Computed values

According to DFT (PBEsol), GaAl6Sb7 (space group I-4m2) (remark: without LO-TO splitting) has a highest optical phonon frequency at Γ of 334 cm-1.
According to DFT (PBEsol), Nb4CuGa (space group I422) (remark: without LO-TO splitting) has a highest optical phonon frequency at Γ of 289 cm-1.
According to DFT-LDA, CdPb2As2 (space group R-3m) (constrained to the CdSn2As2 lattice) (remark: without LO-TO splitting) has a highest optical phonon frequency at Γ of 173 cm-1.
At the PET-OMAD-S (machine-learned potential) level, Zr4PdAu (space group I422) (remark: without LO-TO splitting) shows a highest optical phonon frequency at Γ of 235 cm-1.
At the hybrid DFT (HSE06) level, TiNbVW (space group F-43m) (at p = 6 GPa) (remark: without LO-TO splitting) shows a highest optical phonon frequency at Γ of 241 cm-1.
At the DFT (r2SCAN) level, Sr4Sb2O (space group I4mm) (remark: without LO-TO splitting) shows a highest optical phonon frequency at Γ of 296 cm-1.
According to MACE-MPA-0 (machine-learned potential), L12 FePd3 (space group Pm-3m) (at 7.5 GPa) (remark: without LO-TO splitting) has a highest optical phonon frequency at Γ of 227 cm-1.
At the hybrid DFT (HSE06) level, MgRuGa (space group Cmcm) (remark: without LO-TO splitting) shows a highest optical phonon frequency at Γ of 348 cm-1.
According to DFT (r2SCAN), YPb2SbO6 (space group C2/m) (under +1.5% shear between [001] and [010]) (remark: without LO-TO splitting) has a highest optical phonon frequency at Γ of 737 cm-1.
According to hybrid DFT (HSE06), ordered Sn0.5Ge0.25Si0.25 (space group P-6m2) (remark: without LO-TO splitting) has a highest optical phonon frequency at Γ of 442 cm-1.
According to SevenNet-l3i5+D3(BJ) (machine-learned potential), Sc4Se3SCl4 (space group Fmm2) ((001)-plane biaxial strain: -1%) (remark: without LO-TO splitting) has a highest optical phonon frequency at Γ of 316 cm-1.
According to r2SCAN+D3(BJ), SbNS2F6 (space group C2/m) (at 1 GPa) (remark: without LO-TO splitting) has a highest optical phonon frequency at Γ of 1560 cm-1.
According to HSE06+D3, CdI2-type hafnium diselenide (-1.6% axial strain in the [1-100] direction) (remark: without LO-TO splitting) has a highest optical phonon frequency at Γ of 232 cm-1.
At the DFT (PBEsol) level, Cd2Be3S2Te3 (space group R3m) (remark: without LO-TO splitting) shows a highest optical phonon frequency at Γ of 511 cm-1.
At the DFT (PBEsol) level, Mg2BiSbO6 (space group R-3) (remark: without LO-TO splitting) shows a highest optical phonon frequency at Γ of 637 cm-1.
According to DFT (r2SCAN), Na3Hg2In3Te8 (space group P-4) (remark: without LO-TO splitting) has a highest optical phonon frequency at Γ of 181 cm-1.
At the hybrid DFT (HSE06) level, PtAuIn2 (space group P-3m1) (remark: without LO-TO splitting) shows a highest optical phonon frequency at Γ of 174 cm-1.
According to HSE12s, Ti3Au (space group P4/mmm) (remark: without LO-TO splitting) has a highest optical phonon frequency at Γ of 269 cm-1.
At the DFT (r2SCAN) level, InP3Sb4 (space group Cm) (constrained to the InB3Sb4 lattice) (remark: without LO-TO splitting) shows a highest optical phonon frequency at Γ of 466 cm-1.
According to DFT (r2SCAN), CsLiCdO2 (space group C2/m) (remark: without LO-TO splitting) has a highest optical phonon frequency at Γ of 497 cm-1.
At the CHGNet 0.3.0 (machine-learned potential) level, ordered GaSb0.75P0.25 (space group P-43m) (-1.5% axial strain in the [111] direction) (remark: without LO-TO splitting) shows a highest optical phonon frequency at Γ of 237 cm-1.
At the DFT (r2SCAN) level, HfZrNb2Ge2 (space group I4mm) (remark: without LO-TO splitting) shows a highest optical phonon frequency at Γ of 290 cm-1.
According to hybrid DFT (HSE06), SnPb2CGe2 (space group I-4m2) (under +3.6% shear between [001] and [110]) (remark: without LO-TO splitting) has a highest optical phonon frequency at Γ of 434 cm-1.
According to DFT (r2SCAN), CuAgGeS2Te (space group Cm) ((010)-plane biaxial strain: -1.5%) (remark: without LO-TO splitting) has a highest optical phonon frequency at Γ of 391 cm-1.
At the DFT (PBEsol) level, AcCuOTe (space group P4/nmm) ((001)-plane biaxial strain: +2%, cell clamped out of plane) (remark: without LO-TO splitting) shows a highest optical phonon frequency at Γ of 380 cm-1.
According to DFT-LDA, RhGeO4 (space group Cmmm) (+1% axial strain in the [010] direction) (remark: without LO-TO splitting) has a highest optical phonon frequency at Γ of 797 cm-1.
According to DFT (PBEsol), rock-salt gallium telluride (remark: without LO-TO splitting) has a highest optical phonon frequency at Γ of 94 cm-1. Experimentally, GaTe (monoclinic layered, C2/m) has a highest zone-centre phonon of 280 cm⁻¹ (300 K, Raman spectroscopy).
At the DFT (PBEsol) level, BaAu3In (space group I4mm) (remark: without LO-TO splitting) shows a highest optical phonon frequency at Γ of 159 cm-1.
At the hybrid DFT (HSE06) level, Cd3ZnSTe3 (space group R3m) ((11-20)-plane biaxial strain: +3%, cell clamped out of plane) (remark: without LO-TO splitting) shows a highest optical phonon frequency at Γ of 248 cm-1.
According to PET-OMAD-S (machine-learned potential), ordered HgS0.4Te0.6 (space group I-4m2) (remark: without LO-TO splitting) has a highest optical phonon frequency at Γ of 236 cm-1.
At the DFT (PBEsol) level, Cs4GaI5 (space group I4) (remark: without LO-TO splitting) shows a highest optical phonon frequency at Γ of 108 cm-1.
According to DFT (PBEsol), Y3Ag4InO8 (space group R-3m) (remark: without LO-TO splitting) has a highest optical phonon frequency at Γ of 603 cm-1.